formula & symmetry & system & method & remark & ρ(300 K) [μΩ-cm] & observed \\
\hline
L12 Rh₃Nb & - & - & r²SCAN & - & 9 & - \\
A15 Mo3Ge & Pm-3n & - & GGA-PBEsol & - & 15 & resistivity 33.5 μΩ cm \\
NbN (niobium nitride) & P-62m & - & r²SCAN & - & 14 & NbN (phase not stated): resistivity 58 μΩ cm \\
Al₃CuIr & P3m1 & - & GGA-PBEsol & - & 8 & - \\
Nb₂CAs MAX phase & P6₃/mmc & - & GGA-PBEsol & - & 17 & resistivity 130 μΩ cm (211 MAX phase, 300 K) \\
CsCl-type ruthenium aluminide & - & uniaxial [110] strain of -0.8% & GGA-PBEsol & - & 7 & unstrained RuAl (Pm-3m): resistivity 14.3 μΩ cm (polycrystal, 300 K, van der Pauw) \\
fcc calcium & - & -4.5% (001) biaxial strain & r²SCAN & - & 8 & unstrained Ca (Fm-3m): resistivity 3.36 μΩ cm (293 K) \\
infinite-layer CuCaO₂ & - & - & r²SCAN & - & 6 & - \\
alpha-Zr & P63/mmc & +2% biaxial strain in the (0001) plane & GGA-PBEsol & - & 54 & unstrained Zr (P63/mmc): resistivity 41 μΩ cm (293 K, soft) \\
RhCuAl2 & P3m1 & - & GGA-PBEsol & - & 11 & - \\
hexagonal nickel antimonide & - & - & r²SCAN & - & 8 & - \\
Ta & Im-3m & - & GGA-PBEsol & - & 12 & resistivity 13.1 μΩ cm (bcc, 300 K) \\
TaMoC₂ & P-3m1 & lattice fixed to that of MoVC₂ & GGA-PBEsol & - & 23 & - \\
CuAl & Pmma & - & GGA-PBEsol & - & 6 & CuAl (body-centered orthorhombic): resistivity 11.4 μΩ cm \\
MoNb₂N₃ & P-6m2 & - & GGA-PBEsol & - & 43 & - \\
hcp scandium & P6₃/mmc & - & GGA-PBEsol & - & 42 & resistivity 56.2 μΩ cm (electrical conductivity) \\
TaMoCN & P3m1 & - & r²SCAN & - & 34 & - \\
Nb₃W₅ & R32 & - & GGA-PBEsol & - & 49 & - \\
B2 RuSc & - & +1% (001) biaxial strain & GGA-PBEsol & doubtful: the k-mesh, or the interpolation on it, may be too coarse & 8 & - \\
fcc gold & - & -1.5% (110) biaxial strain & GGA-PBEsol & - & 2 & unstrained Au (fcc, Fm-3m): resistivity 2.3 μΩ cm (293 K) \\
LaTe (lanthanum monotelluride) & P6₃/mmc & - & r²SCAN & - & 41 & LaTe (NaCl type, Fm-3m): resistivity 50 μΩ cm \\
RhTe (rhodium monotelluride) & P6₃/mmc & - & r²SCAN & - & 25 & - \\
NiLaBN & P4/nmm & - & GGA-PBEsol & - & 23 & - \\
LaMg₂ & Fd-3m & - & GGA-PBEsol & - & 64 & - \\